Computed values

formula; space group; system; method; result; measured
Zn2RuLa5; Pbam; recoil-free γ-ray resonance absorption by ruthenium-99; r2SCAN; "Ru Mössbauer shift δ (w.r.t. Ru metal) 0.24 mm/s; Mössbauer quadrupole coupling of ruthenium 1.26 mm/s; zz component of the Ru electric-field-gradient tensor in its principal axis system 16.2 ×10²¹ V/m²; asymmetry parameter of the electric field gradient at Ru 0.53"; -
Rb2TeS2; Cmc21; -; r2SCAN+rVV10; "average atomic basin volume of rubidium from Bader analysis 27.8 Å3; average atomic basin volume of tellurium from Bader analysis 35.0 Å3; average atomic basin volume of sulfur from Bader analysis 33.9 Å3"; -
Sn6MgBa; P4/mmm; -; r2SCAN; "average atomic basin volume of barium from Bader analysis 30.1 Å3; average atomic basin volume of magnesium from Bader analysis 9.1 Å3; average atomic basin volume of tin from Bader analysis 34.9 Å3"; -
Al2AgCu; Cmcm; -; r2SCAN; "average atomic basin volume of copper from Bader analysis 17.9 Å3; average atomic basin volume of silver from Bader analysis 19.8 Å3; average atomic basin volume of aluminum from Bader analysis 10.9 Å3"; -
C18H48Si4Sn; R3; -; r2SCAN+rVV10; conduction-band effective mass 0.97 mₑ; -
Zr2CuSb3; P-4m2; -; r2SCAN; "plasma frequency 3.50 eV; rms band velocity at the Fermi level 5.00 ×10⁵ m/s; product of electrical resistivity ρ and carrier mean free path λ 23.0 ×10⁻¹⁶ Ω m²; ħω_p,min 1.80 eV; maximum plasma frequency 4.09 eV; product of resistivity and electron mean free path along the most favourable axis 17.7 ×10⁻¹⁶ Ω m²"; -
ScBi2AgS5; Cmc21; -; r2SCAN; "average atomic basin volume of silver from Bader analysis 20.4 Å3; average atomic basin volume of bismuth from Bader analysis 24.0 Å3; average atomic basin volume of scandium from Bader analysis 10.4 Å3; average atomic basin volume of sulfur from Bader analysis 27.1 Å3"; -
C12H12CuN2O6S; C2/c; -; r2SCAN+rVV10; formation enthalpy -0.42 eV atom⁻¹; -
Ga2Ni8B; Immm; -; r2SCAN; "3d-projected electron count per Ni site in the occupied bands 8.8; occupied Ni 3d band centre relative to EF -1.97 eV; 4s-projected electron count per Ga site in the occupied bands 1.3; occupied Ga 4s band centre relative to EF -7.71 eV; 4p-projected electron count per Ga site in the occupied bands 2.6; occupied Ga 4p band centre relative to EF -4.10 eV"; -
Pt9Hf2Sc; P4/mmm; -; r2SCAN; "Re εr at 633 nm wavelength 19; dielectric loss factor ε″ at 633 nm wavelength 39"; -
NH4Ni(HCO2)Cl2; C2/c; -; r2SCAN+U+rVV10; "zz component of the N electric-field-gradient tensor in its principal axis system -0.94 ×10²¹ V/m²; asymmetry parameter of the electric field gradient at N 0.93; modulus of the nitrogen nuclear quadrupole coupling e²Qq/h 0.466 MHz; highest zero-field quadrupole resonance frequency of the N nuclei 0.458 MHz; zz component of the Ni electric-field-gradient tensor in its principal axis system -2.90 ×10²¹ V/m²; asymmetry parameter of the electric field gradient at Ni 0.11"; -
Cu2MgBa; R-3m; -; r2SCAN; ρλ along the worst axis 21.0 ×10⁻¹⁶ Ω m²; -
Zn2Ni5Mn2; C2/m; -; r2SCAN; formation enthalpy -0.17 eV atom⁻¹; -
Ga3Rh2RuMg3; P-62m; -; r2SCAN; "perceptual lightness L* 79; CIE 1976 a* coordinate 1; b* value 0.00; C* 1"; -
BiFe(BO3)2; R-3; -; r2SCAN+U; "me* in the ab plane 22 mₑ; electron mass parallel to the c-axis 18 mₑ"; -
HgCu2SrBa3Tl2O10; I4mm; -; r2SCAN+U; "hull distance 11 meV/atom; mass density 7.34 g/cm3; E_form (SOC) -1.764 eV atom⁻¹"; -
Mn8TaSc3; P1; -; r2SCAN; "zz component of the Ta electric-field-gradient tensor in its principal axis system 5.20 ×10²¹ V/m²; asymmetry parameter of the electric field gradient at Ta 0.67; modulus of the tantalum nuclear quadrupole coupling e²Qq/h 398 MHz; highest zero-field quadrupole resonance frequency of the Ta nuclei 81.3 MHz"; -
Al5Ag3Ca; Cmcm; -; r2SCAN; "ħω_p (intraband, unscreened) 4.00 eV; lowest of the three principal unscreened plasma energies 3.30 eV; lowest plasmon excitation energy 12.34 eV; LSPR quality factor −ε′/ε″ (λ = 633 nm) 0.26; total solar absorptance of an opaque surface 35 %; visible transmittance T_vis at a film thickness of 10 nm 16 %"; -
BiYOS2; P4/nmm; -; r2SCAN+rVV10; K0 73 GPa; -
Sn2InZr; P4/mmm; -; r2SCAN; "λ_dip (reflectance) 420 nm; R at the reflectance dip 53 %"; -
Ga2AuPtY; P4/nmm; -; r2SCAN; N(EF) including spin-orbit coupling 0.47 per eV per atom; -
C14H26N2O10; P1; -; r2SCAN+rVV10; V/N 8.0 Å³/atom; -
defect chalcopyrite ZnGa2Se4; I-4; -; r2SCAN; "hydrostatic pressure coefficient of the energy gap 69.9 meV/GPa; theoretical change in band gap per unit volumetric strain -3.10 eV; theoretical volume deformation potential of the minimum direct band gap -3.10 eV; bulk modulus 44.3 GPa"; ZnGa2Se4 (defect stannite, I-42m): bulk modulus 47 GPa (powder, 300 K, high-pressure X-ray diffraction)
Rh3NiSr2Sb4; P-4m2; -; r2SCAN; "Re εr at 633 nm wavelength -3.1; dielectric loss factor ε″ at 633 nm wavelength 9.2"; -